First-principles data

tetragonal Na4 O5 W1 (space group P4/n, tetragonal) by PBE → atomic volume 13.3 Å³/atom
monoclinic K1 Ni1 O4 Sn1 (space group P2, monoclinic) by r²SCAN → atomic volume 14.6 Å³/atom
rock-salt hafnium monocarbide (space group Fm-3m, cubic), no spin by r²SCAN → atomic volume 12.5 Å³/atom
monoclinic Cu3 Mn5 Sn1 Ti1 (space group Cm, monoclinic) by r²SCAN+rVV10 → atomic volume 14.4 Å³/atom
monoclinic Fe6 Ga6 Ti1 (space group C2/m, monoclinic) by r²SCAN → atomic volume 13.7 Å³/atom
rhombohedral Cu1 Na2 S5 Zr2 (space group R3m, rhombohedral) by r²SCAN+rVV10 → atomic volume 20.1 Å³/atom
hexagonal Ca1 Mg2 (space group P6/mmm, hexagonal), no spin by PBE → atomic volume 29.0 Å³/atom; vs lab value: Ca1 Mg2 (P63/mmc): volume 28.62 Å³/atom (diffraction)
PrLuSe3 (space group Cmcm) by r²SCAN+rVV10 → atomic volume 26.1 Å³/atom; vs lab value: volume 25.67 Å³/atom (193 K, diffraction)